Calculated properties

- InCuSi₂O₆ in R3, no. 146, silver-for-copper substitution (Ag_Cu), 1 in 4: MACE-MPA-0 (machine-learned potential) substitutional energy 0.7 eV
- wurtzite-stannite copper cadmium germanium sulfide, bismuth-for-germanium substitution (Bi_Ge), 1 in 4: PET-OMat-S+D3(BJ) (machine-learned potential) substitutional energy 1.4 eV
- tetragonal strontium titanium oxide in I4/mcm, no. 140: EV93 computed largest energy gap near the Fermi level 2.082 eV, computed electronic gap between occupied and empty levels 2.082 eV [lab value: band gap 3.26 eV (perovskite, single crystal, 3 K, optical absorption)]
- Ni₁₄Pt₂CoMnPd₆ in Fmm2, no. 42: PET-OMat-S (machine-learned potential) enthalpy of formation 0.0 eV per atom
- ScNi in Pm-3m, (110) surface, 8.8 Å film: LDA electronic density of states near the Fermi level (within about 0.2 eV) 0.619 states/eV per atom
- In3Al5P8 in R3m, neutral P vacancy (site 3 of 8), 48-atom cell: r2SCAN+D3(BJ) highest spin moment of any atom 0.091 μ_B
- BiSnAg in F-43m, no. 216, neutral tin interstitial (Snᵢ), 24-atom cell, from the pure elements: HSE06 (remark: doubtful: it includes the strain energy of another functional's geometry) ΔE_f 1.2 eV
- SnNiRh₂ in Fm-3m, no. 225, palladium-for-rhodium substitution (Pd_Rh), 1 in 16: r²SCAN (remark: doubtful: the average over energy may be far from the value at the Fermi level itself, and can even change the other way) near-E_F spin polarization -58.79 %
- TlCsTe in P3m1, no. 156, mercury-for-thallium substitution (Hg_Tl), 1 in 9: LDA computed largest energy gap near the Fermi level 0.666 eV, computed electronic gap between occupied and empty levels 0.000 eV
- MnMgGe, (100) film, about 8 Å thick, with Zn for the outermost Mg: PBEsol magnetization M 0.8 μ_B/atom
- HgLiRbF₆ in P312, no. 149, neutral mercury interstitial (Hgᵢ), 27-atom cell, from the pure elements: LDA (remark: doubtful: it includes the strain energy of another functional's geometry) ΔE_f -4.7 eV
- GeSSe, sheet: r²SCAN unit-cell edge length a 21.16 angstrom, b 21.81 angstrom, vertical distance between the top and bottom atoms 2.918 angstrom
- Ga4BAs3Sb2 in R3m: PBEsol enthalpy of formation -0.1 eV per atom
- Au₂YMg in Fm-3m, no. 225: OFR2 electronic density of states near the Fermi level (within about 0.4 eV) 0.532 states/eV per atom
- WTiC2 in Pmm2, neutral C vacancy (next to 4 Ti and 2 W), 32-atom cell: HSEsol electronic density of states near the Fermi level (within about 0.4 eV) 0.529 states/eV per atom
- WHfSi in Pnma, no. 62: LDA electronic density of states near the Fermi level (within about 0.4 eV) 0.402 states/eV per atom